Simulation summary

## Nb1 Ta1 W2 (P4/mmm)
PBEsol results
C13: 186.2 GPa
C33: 402.2 GPa
C44: 72.12 GPa
polarization-averaged intraband plasma energy: 8.191 eV
ab-plane unscreened plasma frequency: 8.159 eV
ħω_p,c: 8.254 eV

## C1 Li2 N2 (I4/mmm), [100]–[001] shear strain: +1.8%
LDA results
E_strained − E_unstrained: 0.040 meV atom⁻¹
σ_shear: 0.078 GPa

## B2 N1 P1 (I-42d), under biaxial strain of +1.5% in the (110) plane, other dimensions fixed
vdW-DF-C09 results
m_h* (harmonic average over directions): 0.629 m0

## LaGa6 (Pm-3m)
PBEsol results
calculated bandgap energy: 0.00 eV

## YBi2O4Cl (P4/mmm)
PET-OMat-S (machine-learned potential) results
mean atomic volume: 17.2 A^3/atom
lab value: volume 16.46 Å³/atom (diffraction)

## Al2SbP (P-4m2)
r²SCAN results
remark: doubtful: it includes the strain energy of another functional's geometry
mixing energy relative to AlP and AlSb in the F-43m structure: 76.58 meV atom⁻¹

## Al1 Ga1 In1 N3 (P3m1), ε_biax = -2.4% in the (0001) plane
PBEsol results
B_0: 195 GPa

## Li3Sb (Fm-3m)
PBEsol+D3(BJ) results
calculated minimum direct band gap: 2.802 eV
lab value: Li3Sb (Fm-3m): smallest direct gap 3.1 eV (film, optical)

## PtS (P42/mmc)
LDA results
mean atomic volume: 18.0 A^3/atom
lab value: volume 18.36 Å³/atom (diffraction)

## Hf1 N4 Nb2 Ta1 (P4mm)
r²SCAN results
mean atomic volume: 10.9 A^3/atom

## anatase TiO2
PBEsol results
calculated bandgap energy: 2.08 eV
lab value: band gap 3.2 eV (anatase)

## NaTl-type LiZn (Fd-3m)
PBEsol results
C44: 52.07 GPa
polarization-averaged intraband plasma energy: 7.932 eV
directionally averaged resistivity–mean free path product: 8.382 10⁻¹⁶ Ω m²
Poisson's ratio ν_H in the Hill approximation: 0.241
polycrystalline longitudinal sound velocity: 4.518 km s⁻¹
S-wave velocity of the polycrystalline material: 2.640 km s⁻¹

## Mg2 Sb2 Sr1 (P-3m1), under biaxial strain of +2% in the (0001) plane, other dimensions fixed
PBEsol results
E_strained − E_unstrained: 7.362 meV atom⁻¹
mean in-plane normal stress in the tension-positive convention: 1.921 GPa

## anti-La2O3-type Mg3Sb2, uniaxially strained by -1.5% along [11-20], zero transverse strain
HSE06@PBE results
calculated bandgap energy: 0.64 eV
lab value: unstrained Mg3Sb2 (P-3m1): band gap 0.8 eV

## Ge2 La1 Ni2 (I4/mmm)
PBE results
mean atomic volume: 17.6 A^3/atom

## As1 Ba2 Cl1 (R-3m)
WC results
average electron effective mass: 0.43 m0

## zinc-blende SiC, ε_biax = -0.5% in the (001) plane
PBE results
calculated minimum direct band gap: 4.540 eV
lab value: unstrained SiC (3C, F-43m): smallest direct gap 6.0 eV (298 K)

## Al (Fm-3m), ε_biax = +1.5% in the (001) plane
PBEsol results
remark: doubtful: the k-mesh, or the interpolation on it, may be too coarse
theoretical density: 2.712 g/cm3
mean NN distance: 2.848 Å
minimum distance from Al to its nearest neighbors: 2.848 Å
d_max from Al to its first coordination shell: 2.881 Å
out-of-plane strain normal to (001): -0.880 %
lab value: unstrained Al (fcc, Fm-3m): density 2.698 g/cm³ (298 K)

## Cd2 Sb2 Sr1 (P-3m1)
PET-OMAD-S (machine-learned potential) results
mean atomic volume: 29.6 A^3/atom
lab value: volume 30.04 Å³/atom (diffraction)

## Cu2O (Pn-3m), at 4 GPa
PBEsol results
min. optical phonon freq. at Γ (imag. as negative): 60.62 cm⁻¹

## antifluorite K2S
HSE06@PBE results
calculated bandgap energy: 3.29 eV

## C2 Mo1 Nb1 Ta1 (R3m)
PBE results
DOS near E_F (about ±0.2 eV): 0.527 states/eV per atom

## rock-salt PbSe (Fm-3m)
PBEsol results
mean atomic volume: 28.4 A^3/atom
lab value: volume 28.67 Å³/atom (298 K, diffraction)

## Ag1 Al3 Co1 Pt1 (P4mm)
PET-OMat-S (machine-learned potential) results
min. optical phonon freq. at Γ (imag. as negative): 57.16 cm⁻¹

## N2 Si1 Zn1 (P3m1)
PET-OMat-S (machine-learned potential) results
arithmetic mean of the Voigt and Reuss shear moduli: 89.94 GPa
aggregate Young's modulus Y (VRH): 227.6 GPa
C11: 291.2 GPa
C12: 109.7 GPa
C13: 75.30 GPa
C33: 352.2 GPa

## CaGaSiH (P3m1), -3% biaxial strain in the (0001) plane
MACE-MPA-0 (machine-learned potential) results
min. optical phonon freq. at Γ (imag. as negative): 149.3 cm⁻¹

## Pd2 Sn1 Y1 (Fm-3m)
PBEsol results
DOS near E_F (about ±0.2 eV): 0.508 states/eV per atom
average band velocity magnitude at E_F: 5.066 10⁵ m/s

## niningerite (MgS)
GW (G0W0@PBEsol) results
calculated minimum direct band gap: 5.181 eV

## zinc-blende SiGe, ε_biax = -1.6% in the (001) plane
r²SCAN results
mean atomic volume: 21.0 A^3/atom

## Li2 N2 Zr1 (P-3m1), ε_biax = +1.6% in the (0001) plane
LDA results
m_h* (harmonic average over directions): 0.488 m0
E_strained − E_unstrained: 5.913 meV atom⁻¹
mean in-plane normal stress in the tension-positive convention: 6.388 GPa

## bct Sn (I4/mmm)
WC results
basal-plane ρλ: 5.707 10⁻¹⁶ Ω m²
(ρλ)_c: 6.592 10⁻¹⁶ Ω m²

## cubic LuH2
PBEsol results
mean atomic volume: 10.2 A^3/atom
lab value: volume 10.62 Å³/atom (diffraction)